Calculated properties

| Crystal | Space group | Case | experiment | Functional | Remark | Result |
|---|---|---|---|---|---|---|
| AlGaLaN3 | Cc, No. 9 | - | - | r2SCAN meta-GGA | - | G 67 GPa; Young modulus 176 GPa |
| B6Be13 | C2/m, No. 12 | - | - | r2SCAN meta-GGA | - | ΔH_f -0.01 eV atom⁻¹ |
| rhombohedral copper scandium oxide | - | temperature: 300, mass of: Cu, mass: 10.0 | - | Boltzmann equation in r2SCAN, with Cu's mass set to 10 | - | relative coherence contribution to the lattice thermal conductivity at 300 K (BTE, r2SCAN, one element's mass changed) 0.62 %; four-phonon contribution to the total scattering rate of heat-carrying phonons at 300 K with one element's mass modified (BTE, r2SCAN) 11.4 %; κ-weighted median phonon MFP at 300 K with mass substitution on one element (Boltzmann transport, r2SCAN meta-GGA) 112.4 nm; κ_L along a at 300 K (BTE, r2SCAN, one element's mass modified) 26.07 W/m-K; r2SCAN lattice thermal conductivity κ_lat in the b direction at 300 K from the Boltzmann transport equation with one element's mass altered 26.07 W/m-K; c-axis lattice thermal conductivity at 300 K from the Boltzmann transport equation in r2SCAN with the atomic mass of one element altered 33.86 W/m-K |
| InNb4Zr2 | Cmmm, No. 65 | - | - | r2SCAN+rVV10 | - | G 19 GPa; Young modulus 53 GPa |
| chromium disilicide | I4/mmm, No. 139 | - | CrSi2 (P6222): formation enthalpy -23 kcal/mol (298 K) | r2SCAN meta-GGA | - | ΔH_f -0.26 eV atom⁻¹ |
| AgCa2O6Ta | P2_1/m, No. 11 | - | - | HSE06 hybrid DFT | - | computed smallest direct band-gap energy E_g,dir 1.87 eV |
| Ag3Au5S4 | R-3m, No. 166 | temperature: 300 | - | Boltzmann equation in the hybrid HSE06 | - | mean relative phonon linewidth at 300 K (HSE06) 11.9 % |
| ZrZn2 | P63/mmc | - | ZrZn2 (Fd-3m): volume 16.86 Å³/atom (diffraction) | r2SCAN meta-GGA | - | V/N 16.6 Å3/atom |
| rock-salt SnS | Fm-3m | - | SnS (Pnma): density 5.08 g/cm³ (288 to 298 K), cohesive energy 682 kJ/mol, or 3.53 eV per atom (heats of formation) | r2SCAN meta-GGA | - | crystal density 5.10 g cm⁻³; signed distance to the hull of all other phases (positive above) 96 meV/atom; cohesive energy of the solid 3.50 eV atom⁻¹; total density of states (TDOS) at E_F 0.01 per eV per atom |
| B3LuO6 | Ibam, No. 72 | - | - | r2SCAN meta-GGA | - | ΔH_f -2.92 eV atom⁻¹ |
| V2SiO5 | P-1 | - | - | r2SCAN+U | - | G 85 GPa; Young modulus 217 GPa |
| O5Sc2Zn2 | R3m, No. 160 | - | - | Boltzmann equation in r2SCAN | - | ratio of coherence conductivity κ_c to total lattice thermal conductivity κ_L at 300 K (BTE with the r2SCAN functional) 3.43 %; r2SCAN Boltzmann-transport lattice thermal conductivity anisotropy (highest/lowest direction) at 300 K 1.45; minimum principal component of κ_ph(300 K) from the BTE at the r²SCAN level 8.13 W/m-K; mean fractional phonon linewidth ⟨Γ/ω⟩ at T = 300 K from r²SCAN 2.6 %; average lattice thermal conductivity at 300 K from the Boltzmann transport equation with r2SCAN 10.57 W/m-K |
| Mg6NiO8 | Fm-3m, No. 225 | - | - | phonons at Γ and the response to a field (r2SCAN+U) | - | static dielectric constant used in AMSET 8.4; effective PO phonon energy ħω_PO 78 meV |
| PdPtSn2Zr2 | P-4m2, No. 115 | - | - | HSE06 hybrid DFT | - | computed smallest direct band-gap energy E_g,dir 0.93 eV |
| Al7B18 | R-3m, No. 166 | spin-orbit: if heavy | - | anisotropic Eliashberg theory in r2SCAN | - | T_c (anisotropic Eliashberg, r2SCAN, any SOC correction included) 3.6 K |
| Ag4Au2Bi | Cmcm | - | - | r2SCAN meta-GGA | - | V/N 19.7 Å3/atom |
| AlGe3Ir3 | P4_12_12, No. 92 | (103) face | - | r2SCAN meta-GGA | - | work function Φ 4.56 eV |
| AsCuSe | Pnma, No. 62 | (100) face | - | r2SCAN meta-GGA | - | surface energy σ 0.38 J/m^2 |
| Mg10N | R-3m | - | - | DFT (PBEsol) | - | ρ(300 K) for 8 nm × 8 nm wire 16.7 μΩ cm |
| Cs2SnTe4 | C2, No. 5 | (010) face | - | r2SCAN+rVV10 | may be polar | surface energy σ 0.32 J/m^2 |
| Ir9Si5 | P-3m1, No. 164 | - | - | phonons alone in r2SCAN, at 300 K | - | mean free path of conduction electrons at 300 K with the r2SCAN meta-GGA 6.8 nm |
| Sr2HfO4 | Pbam | - | - | HSE06 hybrid DFT | - | computed band gap 5.00 eV |
| ordered Ge0.75Si0.25S2 | P-4m2, No. 115 | - | - | r2SCAN+rVV10 | - | G 20 GPa; Young modulus 51 GPa |
| BOs3Pa | P6_3/mmc, No. 194 | - | - | r2SCAN+rVV10 | - | bulk elastic modulus 282 GPa |
| Nb4C3Cl2 | P-3m1 | - | - | r2SCAN+D4 | - | magnetic moment 0.00 μB/atom |
| HfTiN | Cmmm | spin-orbit: if heavy | - | the Boltzmann equation for a metal (r2SCAN, scaled by Ziman's formula, with PBEsol's spin-orbit correction) | - | r2SCAN Ziman electron-phonon resistivity at 77 K, SOC-corrected where applicable 3.18 μΩ cm |
| PdGaAs | F-43m | - | - | r2SCAN meta-GGA | - | V/N 18.0 Å3/atom |
| LiGa3SnP4 | P3m1 | (01-16) surface | - | r2SCAN+rVV10 | may be polar | surface energy σ 0.95 J/m^2 |
| HNSn2Sr6 | Fm-3m, No. 225 | temperature: 600, bands: hse06, carriers: holes, doping: 19 | - | r2SCAN's bands fitted to HSE06's (with spin-orbit coupling) | - | band gap used in the calculation (HSE06 with spin-orbit coupling) 0.46 eV |
| GaN6P3 | I-42d, No. 122 | - | - | r2SCAN meta-GGA | - | crystal density 3.84 g cm⁻³; signed distance to the hull of all other phases (positive above) -1 meV/atom; cohesive energy of the solid 4.65 eV atom⁻¹ |
| 6H-AlAs | P63mc | - | AlAs (F-43m): cohesive energy 178.1 kcal/mol (atomization energy per formula unit); AlAs (cubic, F-43m): density 3.76 g/cm³ (300 K) | r2SCAN meta-GGA | - | crystal density 3.70 g cm⁻³; signed distance to the hull of all other phases (positive above) -625 meV/atom; cohesive energy of the solid 3.86 eV atom⁻¹ |
| Ca2F2MgSi | P6_3/mmc, No. 194 | (10-11) face | - | r2SCAN meta-GGA | - | surface energy σ 0.74 J/m^2 |